DFT results

Q: What does r²SCAN+rVV10 give for silver mercury cadmium telluride (AgHg8Cd23Te32) (P-42m)?
A: The bulk modulus K is 43 GPa.

Task: estimate the the study of adsorption in HSE06+D4 (starting from r²SCAN+rVV10's structures) result for the (100) surface of anhydrite (CaSO4) (Cmcm).
Answer: energy change on hydrogen adsorption using the HSE06 hybrid functional with Grimme's D4 dispersion 2.21 eV

Q: What does HSE06+D3 give for Cu2SeCl (I-42d)?
A: The V/N is 19.8 Å³/atom.

Task: estimate the DFT-r2SCAN result for the (0001) surface of Zr2InN (P63/mmc).
Answer: r²SCAN adsorption energy E_ads of molecularly adsorbed H2O -0.80 eV

Q: What does DFT-r2SCAN give for the Y-Ir-Ga compound Y2IrGa8 (P4/mmm)?
A: The shear modulus G is 48 GPa and the E-modulus is 122 GPa.

Task: estimate the DFT-r2SCAN result for KGd(CO3)2 (P3m1).
Answer: volumetric mass density 4.02 g/cm³, ΔE vs. competing phases 88 meV/atom and cohesion energy 5.92 eV atom⁻¹

Task: estimate the DFT-r2SCAN result for TiMnPt2 (I4/mmm).
Answer: V/N 15.0 Å³/atom

Q: What does DFT-r2SCAN give for Ge5Te6 (P-31c)?
A: The formation energy is -0.01 eV atom⁻¹.

Task: estimate the DFT-r2SCAN result for the (02-21) surface of Nb8Rh (R-3).
Answer: surface energy σ 2.60 J/m²

Q: What does DFT-PBEsol give for BaAl5 (P6/mmm)?
A: The V/N is 21.3 Å³/atom.

Task: estimate the DFT-r2SCAN result for the Cr-Mn-Pt compound CrMnPt6 (P4/mmm).
Answer: elongation of the Wulff polyhedron 1, Wulff shape flatness 1.01, surface energy weighted by Wulff facet area fractions 1.87 J/m², ΔEf (5 nm particle) -0.193 eV atom⁻¹ and proportion of the equilibrium crystal habit covered by {001} faces 7 %

Q: What does DFT-r2SCAN give for strontium chromium fluoride (SrCrF4) (I4/mcm)?
A: The V/N is 14.7 Å³/atom.
In the lab, SrCrF4 (I4/mcm) shows a volume of 14.64 Å³/atom (diffraction).

Task: estimate the the study of a defect (r²SCAN, against HSE06's band edges, with one trapped carrier's self-interaction removed) result for the point defect Na_Cd in Cd2SnSiP4 (I-4).
Answer: dopant formation energy at mid-gap 0.84 eV

Q: What does r²SCAN+rVV10 give for copper zinc indium sulfide (Cu2ZnIn2S5) (I-42d)?
A: The net magnetization is 0.00 μ_B/atom.

Task: estimate the DFT-HSE06 result for GeMoO4 (C2/m).
Answer: calculated Eg 1.33 eV

Task: estimate the DFT-r2SCAN result for the (001) surface of Ag3SiTe4 (I-42m).
Answer: work function 5.34 eV

Task: estimate the G0W0 with spin-orbit coupling result for Ca2GaPN4 (Pmn21).
Answer: calculated Eg 2.94 eV

Task: estimate the DFT-r2SCAN result for yttrium thallium indium selenide (Y4TlInSe2) (P-6m2).
Answer: shear modulus G 33 GPa and E-modulus 85 GPa

Q: What does DFT-r2SCAN give for L12 Ni3Ge (Pm-3m) (remark: the magnetic order is undecided)?
A: The max. atomic moment is 0.05 μB, the saturation magnetization is 0.03 T and the energy of the lowest non-ferromagnetic order relative to the ferromagnetic state is 0.0 meV per magnetic atom.

Task: estimate the DFT-r2SCAN result for Bi2SiO5 (Cmc21).
Answer: static dielectric constant 35.8
When Bi2SiO5 (Cmc21) is measured, the static permittivity is 30 (orthorhombic).

Q: What does r²SCAN+rVV10 give for the (121) surface of Na2CdS2 (Ibam)?
A: The surface energy σ is 0.47 J/m².

Task: estimate the DFT-HSE06 result for barium lanthanum silver selenide (BaLaAgSe3) (Cmcm).
Answer: calculated smallest direct band-gap energy Eg,dir 2.54 eV

Task: estimate the DFT-r2SCAN result for ordered Hg0.25Zn0.75Se (Pmn2_1).
Answer: V/N 24.2 Å³/atom

Task: estimate the DFT-r2SCAN result for the Hf-Zr-Mn-Bi compound Hf2Zr8MnBi5 (I422).
Answer: elongation of the Wulff polyhedron 1.03, Wulff shape flatness 1, area fraction of the dominant facet family in the Wulff shape 24 %, surface energy weighted by Wulff facet area fractions 1.30 J/m², ΔEf (5 nm particle) -0.147 eV atom⁻¹ and particle sphericity from the Wulff construction 0.97